Calculated properties

rVV10 run on MnSbS3 in R-3, -2.4% biaxial strain in the (0001) plane, other dimensions held finished: net magnetization = 0.00 μB/atom
PBE+D3(BJ) run on orthorhombic SiS2 in Ibam finished: static εr = 5.5
r²SCAN run on YScAlN3 (yttrium scandium aluminum nitride) in Imm2 finished: directional harmonic mean hole mass ⟨1/mh*⟩⁻¹ = 0.432 m_e
r²SCAN run on ordered Ge0.25Si0.75O2 in Fmm2, at a pressure of 3 GPa finished: longest Si–neighbour distance in the first coordination sphere = 1.605 angstrom, ΔV/V = -2.276 %
GGA-PBEsol run on HfNbCN in R3m, -1.5% [0001] uniaxial strain finished: density of electronic states g(E) within roughly 0.2 eV on either side of the Fermi level = 0.325 states/eV per atom, average Fermi velocity = 6.866 10⁵ m/s, strain-induced change in total energy = 3.039 meV/atom, axial stress under uniaxial loading (tensile positive) = -5.769 GPa
r²SCAN run on LaYNb2O8 (lanthanum yttrium niobium oxide) in P2, +0.75% (100) biaxial strain finished: a-axis length = 5.168 angstrom, cell length b = 5.617 angstrom, c = 5.451 angstrom, density = 5.714 g/cm³, nearest-neighbor distance averaged over all atoms = 1.983 angstrom, shortest bond length from Nb to its first coordination sphere = 1.852 angstrom
PET-MAD-S 1.6 (machine-learned potential) run on Zr2Ti3N5 in R-3m, +1.5% shear strain between [0001] and [1-100] finished: strain-induced change in total energy = 1.339 meV/atom, tangential stress = 2.716 GPa
r²SCAN run on cubic perovskite BaTiO3 (remark: without LO-TO splitting) finished: ω_max(Γ) = 482 cm⁻¹; vs experiment: BaTiO3 (P4mm): highest zone-centre phonon = 515 cm⁻¹ (single crystal, Raman)
GGA-PBEsol run on InH2F in P4/mmm, +0.75% [001] uniaxial strain finished: volume = 15.2 Å³ per atom
optB88-vdW run on SiC in P3m1 finished: volume = 11.7 Å³ per atom; vs experiment: SiC (24-layer polytype, R3m): volume = 10.37 Å³/atom (diffraction)
r²SCAN run on HfNbN2 (hafnium niobium nitride) in P-6m2 (remark: without LO-TO splitting) finished: ω_max(Γ) = 639 cm⁻¹
MACE-MPA-0 (machine-learned potential) run on TaTiN2 in P-6, -0.75% biaxial strain in the (0001) plane finished: strain-induced change in total energy = 2.105 meV/atom, mean in-plane stress (negative in compression) = -4.225 GPa
PET-OMAD-S (machine-learned potential) run on Sr2ZrPbS6 in P-3m1, at 4.5 GPa finished: volume = 22.1 Å³ per atom
GGA-PBEsol run on CaTiCd4Sb4 (calcium titanium cadmium antimonide) in P2/m, +2.4% axial strain along [010] at fixed cross-section finished: net magnetization = 0.17 μB/atom
rev-vdW-DF2 run on bulk Janus 3R-MoSSe, -1% [11-20] uniaxial strain finished: volume = 19.3 Å³ per atom
RPBE run on MnCrF4 (manganese chromium fluoride) in Cmmm (remark: doubtful: it includes the strain energy of another functional's geometry) finished: heat of formation = -2.20 eV/atom
DFT-LDA run on Mo2S2SeTe in P3m1, -0.5% (0001) biaxial strain finished: calculated Eg^dir = 1.312 eV
GW (G₀W₀@LDA) run on AlBN2 in P-6m2 finished: calculated band gap Eg = 3.90 eV
GGA-PBE run on BaHfCCl in R3m finished: heat of formation = -0.83 eV/atom
WC run on Li-Pb compound Li3Pb in Fm-3m finished: calculated band gap Eg = 0.00 eV
GGA-PBEsol run on ZrSiO4 in F-43m finished: effective mass of electrons = 0.67 m_e
GGA-PBEsol run on InGaAl3As5 (indium gallium aluminum arsenide) in Imm2 finished: volume = 23.9 Å³ per atom
PET-OMAD-S (machine-learned potential) run on Li13Ge5 (lithium germanide) in P-3m1 (remark: without LO-TO splitting) finished: ω_max(Γ) = 415 cm⁻¹
rev-vdW-DF2 run on tausonite (SrTiO3) (remark: doubtful) finished: lowest ω_opt(Γ) (< 0 if imaginary) = -139.3 cm⁻¹
Tersoff (force field) run on SiGe in Pm, -3% uniaxial strain along [001] finished: volume = 20.9 Å³ per atom
GGA-PBEsol run on TaSiC2 in P3m1, -2.4% [0001] uniaxial strain finished: density of electronic states g(E) within roughly 0.2 eV on either side of the Fermi level = 0.244 states/eV per atom, strain-induced change in total energy = 7.334 meV/atom, axial stress under uniaxial loading (tensile positive) = -7.978 GPa
DFT-LDA run on RuSbBr6 in P-31m, at the lattice parameters of RuIrBr6 (remark: doubtful: the smearing may have much effect on the result) finished: density of electronic states g(E) within roughly 0.2 eV on either side of the Fermi level = 0.871 states/eV per atom, max. atomic spin moment ms = 0.000 Bohr magnetons
GGA-PBE run on Ga2AlN3 (gallium aluminum nitride) in P3m1, P3m1 ordering, 17% unlike pairs (remark: doubtful: it includes the strain energy of another functional's geometry) finished: heat of formation = -0.76 eV/atom
GGA-PBEsol run on NbO2 (niobium oxide) in C2/m finished: density of electronic states g(E) within roughly 0.4 eV on either side of the Fermi level = 0.312 states/eV per atom
GGA-PBEsol run on Au-Cd-Sn compound AuCdSn2 in P-3m1 finished: density of electronic states g(E) within roughly 0.2 eV on either side of the Fermi level = 0.374 states/eV per atom, GH = 17.67 GPa, modulus of elasticity (Hill average) = 48.50 GPa, C11 = 85.98 GPa, C12 = 58.29 GPa, C13 = 43.53 GPa
GGA-PBE run on WCrO4 in P-421m finished: max. atomic spin moment ms = 1.611 Bohr magnetons
HSE06@PBE run on ordered Mg0.75Zn0.25O in Pm-3m, +1% axial strain along [110] at fixed cross-section finished: calculated Eg^dir = 4.731 eV